First-principles data

## BeSiZr [P6₃/mmc, hexagonal], -1.5% biaxial strain in the (10-10) plane
DFT-PBEsol results
total energy per atom referenced to zero strain: 6.395 meV atom⁻¹
average in-plane stress (tensile positive): -4.999 GPa

## SrGa2 [P6/mmm], -1.5% uniaxial strain along [1-100]
SCAN results
mean atomic volume: 25.3 A^3/atom

## MoS₂, two-dimensional (2D) nanosheet, -1.6% uniaxial strain in its plane, at right angles to a shortest lattice vector
DFT-PBE results
lowest zone-center optical phonon frequency (negative if imaginary): 276.4 cm-1

## MnFeTi2O6 [R3]
SevenNet-l3i5 (machine-learned potential) results
mean atomic volume: 11.0 A^3/atom

## GaInN₃Y [P3m1, trigonal], on the lattice of YScInN3
DFT (LDA) results
reciprocal of the direction-averaged inverse hole effective mass: 0.660 m₀

## AgAu₅Sn₂ [Pm, monoclinic], on the lattice of AgCu5Sn2
DFT (LDA) results
average DOS within approximately ±0.2 eV of the Fermi level: 0.236 states/eV per atom

## HLuS [P4/nmm, tetragonal]
SevenNet-0 (machine-learned potential) results
mean atomic volume: 14.4 A^3/atom

## Cd₃Pd₃Sb₂ [Pm, monoclinic], +1% biaxial strain in the (010) plane
DFT-PBEsol results
density of states at the Fermi level: 0.419 states/eV per atom
total energy per atom referenced to zero strain: 0.922 meV atom⁻¹
average in-plane stress (tensile positive): 0.682 GPa

## zincite (OZn), +2% uniaxial strain along [1-100]
DFT (LDA) results
lattice parameter a: 3.228 angstrom
lattice parameter c: 5.123 angstrom
theoretical density: 5.936 g/cc
average distance from each atom to its closest neighbor: 1.947 angstrom
minimum first-shell distance around O: 1.947 angstrom
maximum first-shell O–neighbour separation r_max: 1.954 angstrom
experimental value: unstrained OZn (hexagonal, P63mc): a = 3.249, c = 5.205 Å; unstrained OZn (zincite, P63mc): density 5.6 g/cm³

## In₄S₂SeTe [Pm, monoclinic], -1.5% biaxial strain in the (001) plane
MACE-MPA-0 (machine-learned potential) results
remark: doubtful: it relaxed to a cell whose proportions differ from the given one's by over 8%
mean atomic volume: 28.1 A^3/atom

## Ti₂Zr [P6/mmm, hexagonal], +1.5% biaxial strain in the (0001) plane
DFT-PBE results
average DOS within approximately ±0.2 eV of the Fermi level: 1.112 states/eV per atom
average electron speed at the Fermi level: 2.252 10⁵ m/s
total energy per atom referenced to zero strain: 5.498 meV atom⁻¹
average in-plane stress (tensile positive): 3.116 GPa

## CuReS₂Se₂ [P3m1, trigonal]
rev-vdW-DF2 results
theoretical density: 7.213 g/cc
average distance from each atom to its closest neighbor: 2.410 angstrom
lattice parameter a: 3.315 angstrom
lattice parameter c: 11.41 angstrom
mean bond length between the Cu site and its 6 nearest neighbours: 2.393 angstrom

## Ba₂O₆PSb [Fm3̄m, cubic]
DFT-r2SCAN results
lowest zone-center optical phonon frequency (negative if imaginary): -169.0 cm-1

## Co₆HfSi₆Zr₂ [C2/m, monoclinic], -1.5% uniaxial strain along [100]
DFT (LDA) results
average DOS within approximately ±0.4 eV of the Fermi level: 0.566 states/eV per atom
total energy per atom referenced to zero strain: 2.876 meV atom⁻¹
uniaxial stress (tension positive): -4.537 GPa

## Fe₃Ni₃Pt₂ [P4mm, tetragonal], -1.5% uniaxial strain along [110]
MACE-MPA-0 (machine-learned potential) results
mean atomic volume: 12.7 A^3/atom

## AlN [F-43m], -1.6% biaxial strain in the (001) plane
DFT-PBE results
remark: without LO-TO splitting
highest phonon wavenumber at q = 0 (without LO–TO splitting): 660 cm-1
experimental value: AlN (F-43m): highest zone-centre phonon 646 cm⁻¹ (film, infrared spectroscopic ellipsometry)